Simulation summary

Crystal, Space group, System, Method, Remark, Result, experimental value
tetragonal VRh2Ga, I4/mmm, "neutral Va_V center, 32-atom host supercell, chemical potentials taken from the elemental phases", r2SCAN, -, defect formation energy 1.70 eV, -
B11 TiAg, P4/nmm, "(101) surface, 13.5 Å film", LDA, doubtful, density of states within about 0.2 eV of the Fermi level 0.830 states/eV per atom, -
triclinic FeVP2O8F2, P-1, "neutral Va_F center, 28-atom supercell", r2SCAN, -, net spin moment of the cell 11 μB; largest spin moment on one atom 4.201 μB, -
trigonal PdNiAuIn2 (11-20), P3m1, 8.7 Å thick layer, r2SCAN+rVV10, -, surface energy 1.29 J/m², -
perite (PbBiO2Cl), -, "(1 1 0) facet, 20.4 Å thick layer", r2SCAN, -, calculated band gap 2.65 eV, "PbBiO2Cl (Cmcm): optical gap = 2.45 eV (at an unstated temperature, by diffuse reflectance, on a powder)"
tetragonal LaPt2ZnSi (1 0 0), P4/nmm, 4.2 Å thick layer, vdW-DF2, doubtful: it includes the strain energy of another functional's geometry, surface energy 0.80 J/m², -
trigonal MgPb3Sn2Se6, P3m1, "neutral Pb_Se center (site 6 of 6), 36-atom supercell", HSE06, "doubtful: the moment doesn't fit the electron count, so bands are partly filled on this k-mesh", calculated gap between filled and empty levels 0.000 eV; net spin moment of the cell 1.5 μB; largest spin moment on one atom 0.286 μB, -
YSc2S3, P-3m1, -, r2SCAN, -, density of states within about 0.4 eV of the Fermi level 0.504 states/eV per atom, -
cubic Au (gold), Im-3m, -, HSE06, -, density of states within about 0.4 eV of the Fermi level 0.237 states/eV per atom, -
NiAs-type PtSn, P63/mmc, "Lu_Pt center, 1 out of 16", r2SCAN+SOC, doubtful: it includes the strain energy of another functional's geometry, substitution energy 1.14 eV, -
rhombohedral K5LiSb2 (10-10), R-3m, 8.6 Å thick layer, r2SCAN, -, surface energy 0.37 J/m², -
tetragonal SrMoNiP2, I-4m2, "neutral Vac_P center, 25-atom host supercell, chemical potentials taken from the elemental phases", PET-OMat-S (machine-learned potential), -, defect formation energy 3.48 eV, -
orthorhombic Pd2Se3 (0 1 0), Pbcn, 9.8 Å thick layer, PBEsol, -, surface energy 0.69 J/m², -
ZnSnO3, Pnc2, "(010) surface, 11.7 Å film", HSE06, -, calculated smallest direct gap 2.562 eV, "bulk ZnSnO3 (R-3): band gap = 3.7 eV (powder, optical absorption)"
monoclinic PtPd5 (0 1 0), C2/m, 8.2 Å thick layer, r2SCAN, -, work function 4.80 eV, -
orthorhombic IrPdGe2, Pmn21, -, optB88-vdW, -, density of states within about 0.2 eV of the Fermi level 0.187 states/eV per atom, -
tetragonal Ga2AsBi (1 1 0), I-42d, 14.9 Å thick layer, HSE12s+SOC, -, calculated band gap 0.57 eV, -
CaCrO3, -, "film, in (001) orientation,, approximately 8 Å thick, with Se on the outermost O sites", MVS, -, density of states within about 0.2 eV of the Fermi level 0.390 states/eV per atom; spin polarisation near the Fermi level 100 %; largest spin moment on one atom 2.670 μB, -
tetragonal Ta2MoGa2 (1 0 0), P4/mbm, 10.0 Å thick layer, PBEsol, -, density of states within about 0.2 eV of the Fermi level 0.670 states/eV per atom, -
orthorhombic Ti2NbAl3, Cmmm, "In_Al center (next to 4 Al, 2 Nb and 6 Ti), 1 out of 18", GAM, -, substitution energy 0.90 eV, -
trigonal CsHgBiF6, P312, "neutral Vac_F center, 27-atom host supercell, chemical potentials taken from the elemental phases", r2SCAN, -, defect formation energy 3.55 eV, -
ZrSi2, Cmcm, "Mn substituting for Si (next to 2 Si and 6 Zr), 1 in 36", PBEsol, -, density of states within about 0.4 eV of the Fermi level 0.261 states/eV per atom; spin polarisation near the Fermi level 2.58 %; net spin moment of the cell 3.249 μB; largest spin moment on one atom 2.911 μB, -
monoclinic GaAlBAs3 (0 1 0), Cm, 5.6 Å thick layer, r2SCAN+rVV10, -, electron affinity 4.97 eV, -
ZnTe (zinc telluride), -, "Ta_Zn center, 1 out of 16", r2SCAN, "doubtful: the moment doesn't fit the electron count, so bands are partly filled on this k-mesh", calculated widest gap near the Fermi level 1.062 eV; calculated gap between filled and empty levels 0.000 eV, undoped ZnTe (F-43m): band gap = 2.39 eV (2 K)